When omega-Ti (uniaxially strained by +1% along [1-100]) is calculated with DFT (PBEsol), the density of states within about 0.2 eV of the Fermi level is 0.951 states/eV per atom, the mean Fermi velocity is 2.249 10⁵ m/s, the Drude plasma energy (mean over directions) is 3.145 eV, the resistivity times mean free path, ρλ (mean over directions) is 14.71 10⁻¹⁶ Ω m², the energy relative to the unstrained cell is 0.835 meV/atom and the uniaxial stress, positive in tension is 1.634 GPa. As measured, unstrained Ti (P63/mmc) has a plasma energy of 2.52 eV (Drude fit by eye to infrared optical constants).